ilmenite-type MnO3Sn / PBE / cell length a 5.415 Å / unit-cell parameter c 14.64 Å / density ρ 5.938 g/cm3 / avg. NN distance r_NN 2.083 Å [experiment: a = 5.359, c = 14.505 Å (diffraction)]
LiF (Fm-3m), +1% biaxial strain in the (001) plane / RPBE+D3 / computed direct band gap 8.925 eV [experiment: unstrained LiF (Fm-3m): band gap = 14.4 eV]